First-principles data

Within HSE06@PBE, the NaN3 (100) surface (C2/m, no. 12) (8.9 Å film) is found to have an electron affinity of 0.9 eV.
As measured, Zn0.8Mg0.2O (P63mc) has an electron affinity of 3.7 eV (film, UPS and UV-vis Tauc gap). Within HSEsol, the (100) surface of MgZn4O5 (C2/m) (4.3 Å film) is found to have an electron affinity of 4.7 eV.
In the lab, Bi2Te3 (R-3m) shows an electron affinity of 5.2 eV. Within HSE06 hybrid DFT, a two-dimensional (2D) nanosheet of Bi2Te3 (R-3m, no. 166) (1 layer) is found to have an electron affinity of 4.2 eV.
Within r2SCAN meta-GGA, the PbSn4Se5 (100) surface (I4/mmm, no. 139) (8.6 Å film) is found to have an electron affinity of 3.7 eV.